C4H7I2NTe2 [Cc], +3.6% strain along [001], no Poisson relaxation by r2SCAN meta-GGA => harmonic average of the effective mass of holes over crystal directions 2.961 m₀, strain energy per atom 0.802 meV/atom, σ_uniaxial (tensile > 0) 0.386 GPa
Pb3Si4C5 [P3m1] by r2SCAN meta-GGA => volume per atom 16.9 Å³/atom
MgCu2HfSe4 [I-4] by PET-OMAD-S (machine-learned potential) => bulk modulus B 62 GPa
Sb4TeSe3Cl4 [P3m1], -2.4% isotropic strain within the (0001) plane by rVV10 => me* 0.21 m₀
C4H11NO2Se [Pmn21] by HSE06+D3 => ρ_calc 1.793 g/cm^3, average distance from each atom to its closest neighbor 1.187 angstrom, unit-cell edge length a 7.787 angstrom, cell length b 6.660 angstrom, unit cell dimension c 6.575 angstrom, average of the 4 shortest interatomic distances from the Se site 1.757 angstrom
NbAs2 [C2/m], -3% isotropic strain within the (100) plane by SOGGA => volume per atom 16.8 Å³/atom [observed: unstrained NbAs2 (C2/m): volume 18.01 Å³/atom (295 K, diffraction)]
PdNi4 [C2/m] by BEEF-vdW => net magnetic moment μ 0.57 μ_B/atom
AsNS2F6 [C2/m], at 2 GPa by rev-vdW-DF2 => volume per atom 14.2 Å³/atom
Ti3Pt [Cmcm] by HSE06 hybrid DFT (remark: doubtful: it relaxed to a cell whose proportions differ from the given one's by over 8%) => volume per atom 16.8 Å³/atom [observed: Ti3Pt (Pm-3n): volume 15.91 Å³/atom (diffraction)]
W3Pt2Ni [P4/mmm] by DFT-LDA (remark: without LO-TO splitting) => highest-frequency Γ mode without LO–TO splitting 228 cm⁻¹
CaPdBN [P4/nmm], +2% isotropic strain within the (110) plane by SevenNet-l3i5 (machine-learned potential) => strain energy per atom 7.143 meV/atom, average in-plane stress (tensile positive) 4.007 GPa
MgBe3S3Se [Pmm2] by PET-OMat-S (machine-learned potential) (remark: without LO-TO splitting) => highest-frequency Γ mode without LO–TO splitting 609 cm⁻¹